Calculated properties

| compound | symmetry | case | method | remark | result | experimental value |
|---|---|---|---|---|---|---|
| IrCo₃N | Pm3̄m, no. 221 | - | PBEsol | - | average DOS within approximately ±0.2 eV of the Fermi level 1.363 states/eV per atom; spin polarisation in the vicinity of the Fermi level -45.47 %; largest on-site spin moment 1.344 μB | - |
| Ti₂HfAlN₄ | P2/m, no. 10 | - | PBEsol | - | average DOS within approximately ±0.2 eV of the Fermi level 0.371 states/eV per atom | - |
| Sc₂CoO | R3̄m, no. 166 | - | r2SCAN | - | single-crystal elastic constant C13 84.75 GPa; single-crystal elastic constant C33 260.3 GPa; single-crystal elastic constant C44 60.17 GPa; Hill-averaged Poisson ratio 0.302; isotropic aggregate VP 6.624 km/s; polycrystalline transverse sound velocity 3.530 km/s | - |
| Pt₆CrNb | P4/mmm, no. 123 | - | PBEsol+DMFT | - | largest persistent d-electron local moment in the paramagnet 3.954 μB; maximum equal-time d-shell moment 4.102 μB | - |
| Fe10Ga5Si | Immm | - | PBEsol | - | crystal density 8.304 g/cm3; average nearest-neighbor distance 2.409 angstrom; cell length a 6.127 angstrom; b 7.810 angstrom; lattice parameter c 7.817 angstrom; average distance from the Si site to its 12 nearest neighbors 2.553 angstrom | - |
| AlMg₂O₄ | I4/mmm, no. 139 | - | SevenNet-l3i5 (machine-learned potential) | - | wavenumber of the lowest-lying optical phonon at the Brillouin zone centre (negative if imaginary) -186.7 1/cm | - |
| CaRhFeP2 | I-4m2 | - | MACE-MPA-0 (machine-learned potential) | - | volume per atom 15 Å3/atom | - |
| Hf4N | Cmce | at 10 GPa | r2SCAN | - | volume per atom 17 Å3/atom | - |
| gray selenium (Se) | - | - | PBEsol | - | computed band gap Eg 0.4 eV | band gap 1.8 eV (298 K) |
| Al₃Ag₃Co₂ | P4/mmm, no. 123 | under an applied pressure of 2.5 GPa | HSEsol | - | computed band gap Eg 0.0 eV | - |
| Cu₂HgBaP₂ | P3̄m1, no. 164 | - | SevenNet-0 (machine-learned potential) | doubtful: it relaxed to a cell whose proportions differ from the given one's by over 8% | volume per atom 21 Å3/atom | - |
| Mg4NiO5 | C2/m | spins 120° spiral | HSE06 | - | magnetic moment 0.0 μ_B/atom | - |
| MnAl | Pm-3m | -0.5% biaxial strain in the (110) plane | PBEsol+DMFT | - | computed band gap Eg 0.0 eV | - |
| Sb₂AsS₂ | C2/m, no. 12 | (100) biaxial strain, ε = +1.5% | r2SCAN+D3(BJ) | - | volume per atom 25 Å3/atom | unstrained Sb2AsS2 (C2/m): volume 24.04 Å³/atom (diffraction) |
| W5VN6 | P3m1 | - | SCAN | - | computed band gap Eg 0.0 eV | - |
| Cu₂AgFrS₂ | C2/c, no. 15 | ordered, space group P1̄ | PET-MAD-S 1.6 (machine-learned potential) | doubtful: it relaxed to a cell whose proportions differ from the given one's by over 8% | G_VRH 6.42 GPa; VRH-averaged elastic modulus E 16.47 GPa; highest phonon frequency at q = 0 for the cell used in the calculation 395.5 1/cm; Hill-averaged Poisson ratio 0.283; isotropic aggregate VP 2.094 km/s; polycrystalline transverse sound velocity 1.152 km/s | - |
| Ga2SiGeO6 | P31m | - | r2SCAN | - | volume per atom 12 Å3/atom | - |
| YScZnIn | P42/mmc | - | PET-MAD-S 1.6 (machine-learned potential) | - | volume per atom 23 Å3/atom | - |
| C₂H₁₀N₂OSe₃W | P2₁/c, no. 14 | - | r2SCAN+D3(BJ) | - | volume per atom 12 Å3/atom | - |
| CaIrO3-type magnesium metasilicate | - | +1.2% uniaxial strain parallel to [100] | r2SCAN | - | strain energy 2.029 meV/atom; uniaxial tensile stress (negative in compression) 7.104 GPa | - |
| potassium metaaluminate | Pbca, no. 61 | (001) biaxial strain, ε = -0.8% | r2SCAN+rVV10 | - | volume per atom 14 Å3/atom | unstrained KAlO2 (Pbca): volume 14.35 Å³/atom (300 K, diffraction) |
| IrMo | Pmma, no. 51 | - | r2SCAN | - | crystal density 16.16 g/cm3; average nearest-neighbor distance 2.720 angstrom; cell length a 13.40 angstrom; b 2.762 angstrom; lattice parameter c 4.801 angstrom; average distance from the Mo site to its 12 nearest neighbors 2.756 angstrom | - |
| PtRhScMg | F4̄3m, no. 216 | - | vdW-DF-C09 | - | volume per atom 16 Å3/atom | - |
| Hg₂SrBaSb₂ | P3̄m1, no. 164 | under an applied pressure of 4 GPa | PBEsol | - | volume per atom 28 Å3/atom | - |
| CdGeP2 | P-4m2 | on the lattice of CdSnP2 | BLYP | - | average DOS within approximately ±0.2 eV of the Fermi level 0.237 states/eV per atom; average vF 2.876 10⁵ m/s | - |
| PbZnO₃ | R32, no. 155 | 71% unlike-species pairs, R32 ordering | HSE06 | - | ΔE vs. R3c order 29.75 meV/atom | - |
| Co₂Rh₃Ru | P3m1, no. 156 | - | PBEsol | - | volume per atom 13 Å3/atom | - |
| Sn₄Ge₃Si₃ | Imm2, no. 44 | (001) biaxial strain, ε = -1.5% | r2SCAN | - | volume per atom 26 Å3/atom | - |
| NiAuBa₂Sb₂ | P6̄m2, no. 187 | - | PBEsol | - | heat of formation -0.7 eV atom⁻¹ | - |
| CoRhMnGe | F4̄3m, no. 216 | -2% uniaxial strain parallel to [111] | PET-OMat-S (machine-learned potential) | - | strain energy 4.356 meV/atom; uniaxial tensile stress (negative in compression) -5.506 GPa | - |
| Sn2Zr2S7Se | P3m1 | - | r2SCAN+D3(BJ) | - | computed minimum direct band gap 1.379 eV | - |
| Al₅RuTi | P4/mmm, no. 123 | (001) biaxial strain, ε = -2% | PBEsol | - | average DOS within approximately ±0.2 eV of the Fermi level 0.384 states/eV per atom; strain energy 8.890 meV/atom; average in-plane stress (σxx + σyy)/2 (tensile > 0) -4.530 GPa | - |